At the DFT (LDA) level, InGa2BSb3P [Cm] shows an E<sub>f</sub> of 0.09 eV atom⁻¹. At the DFT-HSE06 level, TiPt2Ag [I4/mmm] shows an E<sub>f</sub> of -0.71 eV atom⁻¹. According to BEEF-vdW, Rh<sub>3</sub>Ta<sub>2</sub>Y [P4/mmm, #123] has an E<sub>f</sub> of -0.49 eV atom⁻¹. At the RPA@r²SCAN level, BNi [Pnma, #62] shows an E<sub>f</sub> of -0.15 eV atom⁻¹. As measured, BNi (Cmcm) has a formation enthalpy of -46 kJ/mol (quoted from thermochemical reference data). According to vdW-DF3-opt2, CsKMgSe<sub>2</sub> [I-4m2, #119] has an E<sub>f</sub> of -1.04 eV atom⁻¹. According to PET-MAD-S 1.6 (machine-learned potential), Ag<sub>5</sub>Sn [C2, #5] has an E<sub>f</sub> of 0.01 eV atom⁻¹. At the AM05 level, Ag<sub>4</sub>Cl<sub>2</sub>CuN [Immm, #71] shows an E<sub>f</sub> of 0.10 eV atom⁻¹. At the DFT-r2SCAN level, Ba<sub>2</sub>Br<sub>3</sub>H<sub>3</sub>O<sub>3</sub>Sr [R3, #146] shows an E<sub>f</sub> of -2.24 eV atom⁻¹. At the DFT-HSE06 level, Ba2Fe2Rh2BiAs3 [C2] shows an E<sub>f</sub> of -0.38 eV atom⁻¹. According to rSCAN, MgBeSi2As4 [I-4] (remark: doubtful: it includes the strain energy of another functional's geometry) has an E<sub>f</sub> of -0.32 eV atom⁻¹. At the DFT-r2SCAN level, AlInMo<sub>2</sub>O<sub>8</sub> [P-3m1, #164] shows an E<sub>f</sub> of -2.21 eV atom⁻¹. At the MACE-MPA-0 (machine-learned potential) level, KO2Cl [C2/c] shows an E<sub>f</sub> of -0.89 eV atom⁻¹. According to PET-OMat-S (machine-learned potential), CoRh4Ti5 [P4/mmm] has an E<sub>f</sub> of -0.65 eV atom⁻¹. According to r²SCAN+D3(BJ)-ATM, Se<sub>8</sub>Sn<sub>2</sub>WZr [C2/m, #12] has an E<sub>f</sub> of -0.63 eV atom⁻¹. According to DFT (LDA), AsGa<sub>6</sub>P<sub>5</sub> [P-4m2, #115] (remark: doubtful: it includes the strain energy of another functional's geometry) has an E<sub>f</sub> of -0.37 eV atom⁻¹. At the r²SCAN+rVV10 level, GaMg<sub>2</sub>Rh<sub>4</sub>Si [P4/mmm, #123] (remark: doubtful: it includes the strain energy of another functional's geometry) shows an E<sub>f</sub> of -0.80 eV atom⁻¹. According to BEEF-vdW, P<sub>2</sub>Zn [P6<sub>3</sub>/mmc, #194] has an E<sub>f</sub> of 0.15 eV atom⁻¹. In experiments on P2Zn (phase not stated), the formation enthalpy is -101.7 kJ/mol (298 K). According to MACE-MPA-0 (machine-learned potential), Sr2CaSe3 [P-3m1] has an E<sub>f</sub> of -2.06 eV atom⁻¹. At the PET-MAD-S 1.6 (machine-learned potential) level, CaLa3Al8 [P3m1] shows an E<sub>f</sub> of -0.48 eV atom⁻¹. According to DFT-HSE06, CaISbSr [R3m, #160] has an E<sub>f</sub> of -1.47 eV atom⁻¹. At the PET-OMat-S (machine-learned potential) level, Hf3PdAg2 [P4/mmm] (remark: doubtful: it relaxed to a cell whose proportions differ from the given one's by over 8%) shows an E<sub>f</sub> of -0.15 eV atom⁻¹. According to DFT-r2SCAN, CaCu<sub>4</sub>P<sub>2</sub> [R-3m, #166] has an E<sub>f</sub> of -0.48 eV atom⁻¹. According to DFT-r2SCAN, In5P3As2 [Imm2] has an E<sub>f</sub> of -0.38 eV atom⁻¹. According to r²SCAN+SOC, As<sub>3</sub>Ga<sub>4</sub>In<sub>3</sub>P<sub>4</sub> [R3m, #160] (remark: doubtful: it includes the strain energy of another functional's geometry) has an E<sub>f</sub> of -0.41 eV atom⁻¹.